DFT results

PBEsol run on Cd3HgTe4 (Cm), +2% biaxial strain in the (100) plane, other dimensions held finished: mean distance to the nearest neighbour = 2.841 Å, shortest distance from Te to its first shell of neighbours = 2.839 Å, longest distance from Te to its first shell of neighbours = 2.862 Å
PBE run on HfTi₄N₅ (Immm), external pressure of 8 GPa finished: longest distance from Hf to its first shell of neighbours = 2.188 Å, change in volume = -2.771 %
r²SCAN+D3(BJ) run on H₂SeO₃ (P1), external pressure of 2 GPa finished: longest distance from O to its first shell of neighbours = 1.715 Å, change in volume = -7.712 %
PBE run on Y₃MnNi₅ (R3̄) finished: lattice constant a = 7.833 Å, lattice constant c = 17.09 Å
PET-MAD-S 1.6 (machine-learned potential) run on HgZn₅STe₅ (P3m1) finished: shear modulus (Hill average) = 22.09 GPa, Young's modulus (Hill average) = 57.48 GPa, elastic constant C11 = 76.34 GPa, elastic constant C12 = 34.50 GPa, elastic constant C13 = 28.53 GPa, elastic constant C33 = 98.84 GPa
PBEsol run on ilmenite NaSbO3 (R-3), -1% biaxial strain in the (0001) plane finished: calculated band gap = 2.95 eV [lab value: unstrained NaSbO3 (ilmenite, R-3): band gap 3.6 eV]
LDA run on Si₇C₉ (Pmm2) (remark: doubtful: it includes the strain energy of another functional's geometry) finished: formation energy = 0.86 eV/atom
optB86b-vdW run on Ga₂AsBi (P4̄m2) finished: density of states within about 0.2 eV of the Fermi level = 0.429 states/eV per atom, mean Fermi velocity = 9.748 10⁵ m/s
PBE run on SbVTe₄, 2D form, uniaxially strained in-plane by +3%, normal to a shortest lattice vector finished: lattice constant a = 3.708 Å, lattice constant b = 7.546 Å, mean distance to the nearest neighbour = 2.779 Å, height between the outermost atoms = 3.416 Å, shortest distance from Te to its first shell of neighbours = 2.726 Å, longest distance from Te to its first shell of neighbours = 3.035 Å
PBEsol run on HfSn₂SiO₈ (P3m1) finished: density = 3.092 g/cm³, mean distance to the nearest neighbour = 1.788 Å, lattice constant a = 5.940 Å, lattice constant c = 10.05 Å, mean distance from the Hf site to its 4 nearest neighbours = 1.908 Å
r²SCAN run on titanium orthosilicate (Cmmm), (001) in-plane biaxial strain of -0.5% finished: volume = 9.0 Å³/atom
PBEsol run on Fe₃Co₂Ni (P3̄m1), (0001) in-plane biaxial strain of +1.5% finished: magnetic moment = 2.03 μB/atom
PW91 run on sodium niobate (Amm2) finished: volume = 12.7 Å³/atom [lab value: NaNbO3 (Pbcm): volume 11.88 Å³/atom (diffraction)]
revPBE run on Ca2HfSnO6 (Fm-3m) finished: calculated smallest direct gap = 3.375 eV
TASK run on boron nitride (Fmm2), under uniaxial strain of +2% in the [010] direction finished: calculated band gap = 5.04 eV [lab value: unstrained BN (phase not stated): band gap 6.4 eV (300 K, indirect)]
MS2 run on HgZnS2 (R3m) finished: calculated band gap = 0.64 eV